DFT results

* PbGaSnH [P3m1, #156]: PBE mean Fermi velocity 5.670 10⁵ m/s
* Ni3Sn-type MoRh3: PBE volume 14.3 Å³/atom [experimental value: volume 14.02 Å³/atom (diffraction)]
* ordered PbS0.5Te0.5 [C2/m, #12], +3% uniaxial deformation along [001], cell otherwise fixed: PBEsol electron effective mass 0.13 m_e
* Nb4CN3 [P3m1, #156], P3m1 ordering, 12% unlike pairs: PET-OMat-S (machine-learned potential) volume 11.3 Å³/atom